Simulation summary

Formula; Space group; System; Functional; Computed bandgap energy [eV]; expt.
ordered ZrSSe0.5Te0.5; P3m1, trigonal; lattice fixed to that of Pt2S2SeTe; HISS+SOC; 0.0; -
ordered Ta0.5Nb0.5CoGe; P-4m2, tetragonal; -; HSE06; 1.7; -
cubic cadmium selenide; F-43m, cubic; under uniaxial strain of +2% in the [110] direction, other dimensions fixed; M08-HX; 3.7; unstrained CdSe (zincblende, F-43m): band gap = 1.7 eV (300 K)
LiHfPtIn; F-43m; -; HSE06; 1.4; -
Cs2KInBr4; P2/m; at 3 GPa; r2SCAN; 3.0; -
intermetallic NiPt2Co; P4/mmm, tetragonal; -; HSE12; 0.0; -
Li3Ga; Fm-3m; -3.6% biaxial strain in the (110) plane, other dimensions held; HSEsol; 0.0; -
Al3N2As; I-4m2, tetragonal; lattice fixed to that of Ga3N2As; HSE06; 0.0; -
SrSnSe2; Cm; -; HSE06; 0.8; -
Hf3V2In; Cmmm; -; HSE06; 0.0; -
strontium hafnium oxide (Sr2HfO4); Pbam, orthorhombic; -; AM05; 3.5; -
Y2SiSe; P4/mmm, tetragonal; -; r2SCAN+SOC; 0.0; -
titanium nickel boride (TiNi2B2); I4/mmm, tetragonal; -; PBEsol; 0.0; -
half-Heusler lithium zinc phosphide; -; -; LMBJ; 2.0; band gap = 2.04 eV (direct)
manganese chromium boride (MnCrB2); Amm2, orthorhombic; -; TPSS; 0.0; -
GeI2; R-3m; -; GW (G0W0@PBE); 2.8; GeI2 (P-3m1): band gap = 2.59 eV (optical measurement)
ruthenium germanide (RuGe2); I4/mcm, tetragonal; -; HISS; 0.0; -
ordered Hf0.5Ti0.5Si; Amm2, orthorhombic; -; r2SCAN+SOC; 0.0; -
Ag2HgGeSSe3; Cm; -; r2SCAN; 0.2; -
ordered GaBr2I0.5Cl0.5; Cm, monoclinic; -; DD-r2SCANH; 4.1; -
cesium palladium copper chloride (Cs2PdCuCl6); I4/mmm, tetragonal; -; HSE06; 0.0; -
ordered Hg0.4Cd0.6S0.4Te0.6; Imm2, orthorhombic; -; HSE06; 0.6; -
ZrSn6; Fm-3m; on the lattice of ZrIn6; HSE06; 0.0; -
ordered Mg0.4Cd0.4Zn0.2Te; I-4m2, tetragonal; -; TPSSh; 2.1; -